First-principles data

r²SCAN run on CsBiMo2O8 (P2/c) finished: cell volume per atom = 16.9 A^3/atom
r²SCAN run on trigonal KAlMo2O8 (potassium aluminium molybdate) (P-3m1) finished: cell volume per atom = 15.6 A^3/atom
r²SCAN run on monoclinic Pt2Bi3Sb (P21) finished: cell volume per atom = 25.1 A^3/atom
r²SCAN run on tetragonal tungsten bronze Ba3Nb5O15 finished: cell volume per atom = 13.8 A^3/atom
r²SCAN run on cubic Y12Pd6Al (Im-3) finished: cell volume per atom = 25.9 A^3/atom
r²SCAN run on kesterite Ag2ZnSiS4 finished: cell volume per atom = 20.8 A^3/atom
HSE06+D3 run on NaC6O3N3H15Br (P31c) finished: cell volume per atom = 8.4 A^3/atom [expt.: volume 8.61 Å³/atom (153 K, diffraction)]
r²SCAN run on monoclinic Lu2ZrO5 (C2/m) finished: cell volume per atom = 13.2 A^3/atom
r2SCAN+rVV10 run on monoclinic Cu3TaTeSe2S (Cm) finished: cell volume per atom = 22.5 A^3/atom
r²SCAN run on monoclinic Ra8In8O19 (Cm) finished: cell volume per atom = 18.1 A^3/atom
r²SCAN run on trigonal AuScSeS (P3m1) finished: cell volume per atom = 22.2 A^3/atom
r²SCAN run on orthorhombic Mg7In5 (Cmmm) finished: cell volume per atom = 22.5 A^3/atom
B3LYP run on monoclinic BaTeO3 (barium tellurite) (P21/m) finished: cell volume per atom = 19.8 A^3/atom [expt.: volume 18.76 Å³/atom (diffraction)]
r2SCAN+rVV10 run on SrFe2P2 (I4/mmm) finished: cell volume per atom = 17.5 A^3/atom
r²SCAN run on monoclinic Rb5Sb2P2 (C2/m) finished: cell volume per atom = 38.3 A^3/atom
r²SCAN run on trigonal BaAs2O6 (P-31m) finished: cell volume per atom = 13.6 A^3/atom
r2SCAN+rVV10 run on ErBiCl6 (Amm2) finished: cell volume per atom = 24.0 A^3/atom
r²SCAN run on orthorhombic LaTh3N4 (Cmmm) finished: cell volume per atom = 17.6 A^3/atom
r2SCAN+rVV10 run on 2H-WS2 (P63/mmc) finished: cell volume per atom = 18.1 A^3/atom [expt.: volume 17.68 Å³/atom (diffraction)]
r2SCANh run on trigonal Pb5Bi2Te8 (P-3m1) finished: cell volume per atom = 35.2 A^3/atom
r²SCAN run on tetragonal BaY2O2 (I4/mmm) finished: cell volume per atom = 29.2 A^3/atom
r2SCAN+U run on triclinic CaFeV(P2O7)2 (P1) finished: cell volume per atom = 12.6 A^3/atom
LDA run on cubic Sc2ZrAg (Fm-3m) finished: cell volume per atom = 19.8 A^3/atom
r2SCAN+rVV10 run on rhombohedral Pb3SnTe4 (R3m) finished: cell volume per atom = 33.8 A^3/atom